Simulation summary

We ran B1WC on scandium zinc titanium oxide (Sc2ZnTiO6) (#148) and found that its volume is 11 Å³ per atom.

When B2 ruthenium aluminide (under uniaxial strain of -4.5% in the [111] direction) is calculated with r²SCAN-L, the volume is 13 Å³ per atom. Measurements on unstrained RuAl (Pm-3m) find a volume of 13.39 Å³/atom (diffraction).

We ran LDA on In2NP (P3m1) (-1.5% biaxial strain in the (0001) plane) and found that its volume is 19 Å³ per atom.

When iron(II) sulfide (FeS) (#194) is calculated with r2SCAN, the volume is 12 Å³ per atom. When FeS (P-62c) is measured, the volume is 15.08 Å³/atom (294 K, diffraction).

When tungsten diphosphide (WP2) (#36) is calculated with r2SCAN, the volume is 15 Å³ per atom. When it is measured, the volume is 14.64 Å³/atom (diffraction).

When NbPt4 (I4/m) is calculated with MS0, the volume is 15 Å³ per atom.

When SnCa2Se2S2 (#55) is calculated with PBEsol, the volume is 24 Å³ per atom.

When chromium tetraboride (CrB4) (#71) (under uniaxial strain of -1.6% in the [100] direction) is calculated with LDA, the volume is 7 Å³ per atom. In the lab, unstrained CrB4 (Immm) shows a volume of 7.48 Å³/atom (293 K, diffraction).

When ordered Zn0.25Cd0.75ZrBi (#107) is calculated with PBEsol, the volume is 24 Å³ per atom.

We ran SCAN+rVV10 on ordered Mo0.5W0.5Ge2 (#65) and found that its volume is 15 Å³ per atom.

When ordered SrAgSi0.5Ge0.5 (#99) is calculated with PET-MAD-S 1.6 (machine-learned potential), the volume is 25 Å³ per atom.

We ran LDA on ordered K0.5Na0.5Mg0.5Zn0.5P (#25) and found that its volume is 21 Å³ per atom.

We ran r2SCAN on potassium chromium oxide (K2CrO2) (#164) and found that its volume is 19 Å³ per atom.

We ran LDA on CuAu-ordered CuInS2 (P-4m2) (-0.5% biaxial strain in the (001) plane) and found that its volume is 20 Å³ per atom. When unstrained CuInS2 (I-42d) is measured, the volume is 21.22 Å³/atom (diffraction).

When ordered Cd0.5Mg0.5S0.75Se0.25 (#25) is calculated with r2SCAN, the volume is 25 Å³ per atom.

When CdGa4As4S (R3m) is calculated with PET-OMAD-S (machine-learned potential), the volume is 23 Å³ per atom.

We ran SevenNet-0 (machine-learned potential) on hafnium titanium niobium nitride (HfTiNbN3) (#107) and found that its volume is 11 Å³ per atom.

When the Ca-Zn-In compound CaZn2In (#123) is calculated with LDA, the volume is 20 Å³ per atom.

When Cu3Au-type Ir3Ti (biaxially strained by +2% in the (111) plane) is calculated with MS2, the volume is 15 Å³ per atom. Experiment gives unstrained Ir3Ti (Pm-3m) a volume of 14.21 Å³/atom (diffraction).

We ran MACE-MPA-0 (machine-learned potential) on L12 Ni3Cr and found that its volume is 11 Å³ per atom.

When L21 InCu2Ti is calculated with r²SCAN-L, the volume is 15 Å³ per atom. As measured, it has a volume of 15.05 Å³/atom (diffraction).

We ran HSE12 on ScAg2Ga (P4/mmm) and found that its volume is 19 Å³ per atom.

We ran r²SCAN+D3(BJ) on ordered LiIn0.5Ga0.5Se2 (#82) and found that its volume is 24 Å³ per atom.

When CuSn (P6/mmm) is calculated with AM05, the volume is 19 Å³ per atom. As measured, CuSn (P63/mmc) has a volume of 19.33 Å³/atom (diffraction).